{"formula": "AuGaS2", "sg": "P4_2/m, No. 84", "xc": "PET-OMat-S (machine-learned potential)", "remark": "without LO-TO splitting", "top zone-centre optical mode [cm-1]": 374}
{"formula": "Fe5Sn", "sg": "P4/mmm, No. 123", "xc": "LDA", "remark": "doubtful: it includes the strain energy of another functional's geometry", "enthalpy of formation [eV/atom]": 0.2}
{"formula": "MeCN", "sg": "P2_1/c, No. 14", "case": "external pressure of 1.5 GPa", "xc": "r2SCAN+D3(BJ)", "lowest q = 0 optical phonon frequency ν_opt (minus sign if imaginary) [cm-1]": 90.80}
{"formula": "Cu3OPSe3", "sg": "Cm, No. 8", "xc": "HSE", "theoretical bandgap [eV]": 1.3}
{"formula": "HgTe3Zn2", "sg": "Imm2, No. 44", "xc": "AM05", "remark": "without LO-TO splitting", "top zone-centre optical mode [cm-1]": 180}
{"formula": "C2H9N11O8", "sg": "C2/c", "case": "at 2 GPa", "xc": "rVV10", "remark": "without LO-TO splitting", "top zone-centre optical mode [cm-1]": 3498}
{"formula": "As2LaNi", "sg": "P4/nmm, No. 129", "case": "+2% (001) biaxial strain", "xc": "r²SCAN", "DOS within ~0.2 eV of E_F [states/eV per atom]": 0.650, "strain energy per atom [meV atom⁻¹]": 1.906, "avg. in-plane stress (+ = tension) [GPa]": 0.883}
{"formula": "Sc2Bi2TeSe", "sg": "P4mm", "case": "+2% biaxial strain in the (100) plane", "xc": "r²SCAN", "average volume per atom [A^3/atom]": 27}
{"formula": "AlGaO3", "sg": "C2/c", "xc": "SCAN+rVV10", "theoretical E_g (direct) [eV]": 3.818, "measured": "AlGaO3 (alloy, R-3c): band gap = 6.45 eV (film, XPS energy-loss onset)"}
{"formula": "Sc5Ga3N8", "sg": "Cmmm", "xc": "mBEEF", "effective mass of electrons [m_e]": 0.35}
{"formula": "CuIn4Ni2", "sg": "R-3m, No. 166", "xc": "r²SCAN", "single-crystal elastic constant C33 [GPa]": 102.8, "single-crystal elastic constant C44 [GPa]": 34.13, "Poisson's ratio (Voigt–Reuss–Hill average)": 0.376, "polycrystalline longitudinal sound velocity [km/s]": 3.826, "polycrystalline shear wave velocity [km/s]": 1.704, "Debye temperature from elastic constants [K]": 215.5}
{"formula": "Nb3Si2Sn2Ti", "sg": "P3m1, No. 156", "xc": "MACE-MPA-0 (machine-learned potential)", "average volume per atom [A^3/atom]": 19}